According to rev-vdW-DF2, a sheet of MnCoS2 (P-4m2) (1 layer) has a work function of 5.08 eV. At the GGA-PBEsol level, the (100) surface of PdZrSb2 (P4/nmm) (4.2 Å film) shows a theoretical band gap of 0.00 eV. According to r²SCAN, a (11-20)-oriented AlAg6 surface (R-3, #148) (11.3 Å thick) has a surface energy of 1.07 J/m2. According to LDA, the (11-20) surface of BaSrZnAl (R3m) (6.7 Å film) (remark: doubtful: it includes the strain energy of another functional's geometry) has a surface energy of 0.63 J/m2. According to GGA-PBEsol, a (010)-oriented CoNbGe surface (Pnma, #62) (7.4 Å thick) has a surface energy of 2.77 J/m2. At the r²SCAN level, Ba on the Sr site in In3CuSr (I4mm, #107) (1 of 5 replaced) shows a substitution energy of -0.09 eV. At the DD-RSH-CAM level, PdNa2O3 (C2/m, #12) shows a theoretical widest gap near the Fermi level of 3.869 eV and a theoretical gap between filled and empty levels of 3.869 eV. According to HSE06+D3(BJ), Sn substituting for Cu in CuC2N3 (Cmcm) (1 in 6) has a theoretical gap between filled and empty levels of 0.000 eV. At the LDA level, a (101)-oriented Al5RhRu4 surface (P4/mmm, #123) (8.7 Å thick) shows a density of states within about 0.2 eV of the Fermi level of 0.776 states/eV per atom. According to r2SCAN+D3(BJ)-ATM, a neutral Y antisite on the Sc site in GaSc2YN (P4/mmm, #123) (30-site supercell, all Δμ = 0 relative to the elemental phases) has a formation energy of 0.40 eV. At the PET-MAD-S 1.6 (machine-learned potential) level, Al5CuY3 (P-62m, #189) shows a formation energy of -0.54 eV/atom. At the LDA level, Ni2VTiSiGe3 (C2/m, #12) shows a density of states within about 0.4 eV of the Fermi level of 0.653 states/eV per atom. According to AM05, Ta at a substitutional site in Ge (P-3m1, #164) (1 of 36 replaced) (remark: doubtful) has a net spin moment of the cell of 0.482 μB and a largest spin moment on one atom of 0.267 μB. At the MS-PBEl level, La2Pd4GaAs3 (P-4m2) shows a density of states within about 0.4 eV of the Fermi level of 0.449 states/eV per atom. According to TPSSh, In2AlPAs2 (P3m1) has a theoretical widest gap near the Fermi level of 1.123 eV and a theoretical gap between filled and empty levels of 1.123 eV. At the HSE12s level, Rh2MnTeO8 (P2/m, #10) shows a largest spin moment on one atom of 2.972 μB. At the HSE06 level, a (100)-oriented RuYSi surface (P4/nmm, #129) (14.6 Å thick) (remark: doubtful: it includes the strain energy of another functional's geometry) shows a surface energy of 1.88 J/m2. At the TASK level, a (110)-oriented Pt2Nb surface (I4/mmm, #139) (4.8 Å thick) shows a work function of 4.31 eV. According to GGA-PBEsol, a (010)-oriented Ni3Pt surface (C2/m, #12) (3.9 Å thick) has a surface energy of 2.52 J/m2. At the WC level, Ga at a substitutional site in alpha-Ti (with 2.08% gallium) shows a density of states within about 0.4 eV of the Fermi level of 1.296 states/eV per atom. At the r2SCAN+rVV10 level, a (100)-oriented IrSi surface (P21/c, #14) (16.8 Å thick) shows a work function of 5.13 eV. As measured, IrSi (Pnma) has a work function of 5.08 eV (photoemission in UHV). According to r²SCAN, a (001)-oriented VZr2N2 surface (C2/m, #12) (11.0 Å thick) has a mean distance to the nearest neighbour of 2.058 Å, a distance between the film's outermost nuclei of 9.718 Å and a shortest distance between two atoms of 1.945 Å. At the PBEsol+DMFT level, CsCl-type FeSi shows a largest lasting moment of a d shell in the paramagnet of 0.131 μB and a largest instantaneous moment of a d shell of 1.553 μB. According to r²SCAN, a neutral Al monovacancy (site 2 of 4) in ordered Ga0.125Al0.875P (P-42m, #111) (64-site supercell, all Δμ = 0 relative to the elemental phases) has a formation energy of 5.43 eV. According to r2SCAN+rVV10, Au on the Ag site in Sn2AgScSe4 (P2/m, #10) (1 of 4 replaced) (remark: doubtful: the cells may differ in a second way, such as a distortion that only some of them made, so their differences needn't come from the stated change) has a theoretical widest gap near the Fermi level of 0.522 eV and a theoretical gap between filled and empty levels of 0.522 eV. According to r²SCAN, P on the S site in Ti3S (Cmcm, #63) (1 of 6 replaced) has a lattice constant a of 3.354 Å, a lattice constant b of 9.376 Å, a lattice constant c of 7.672 Å, a mean distance from the doped site to its 9 nearest neighbours of 2.545 Å and a change in volume per atom of 0.519 %. According to r2SCAN+rVV10, an isolated sheet of Bi4ScSbTe9 (Cm, #8) (1L) has a theoretical smallest direct gap of 1.454 eV. According to GGA-PBEsol, a (10-10)-oriented PdRh2Mg6 surface (P-3m1, #164) (7.8 Å thick) has a density of states within about 0.2 eV of the Fermi level of 0.411 states/eV per atom. At the r²SCAN level, NiScMg (P4/mmm, #123) shows a volume of 17.6 Å³/atom. According to r²SCAN, an isolated sheet of GaSe has a lattice constant a of 3.769 Å and a height between the outermost atoms of 4.753 Å. According to HISS, a (110)-oriented Ga2SiS surface (I-42d, #122) (9.8 Å thick) has an ionization potential of 5.78 eV. At the PET-MAD-S 1.6 (machine-learned potential) level, ordered Cs0.5Rb0.5S (Imm2, #44) shows a bulk modulus of 15 GPa.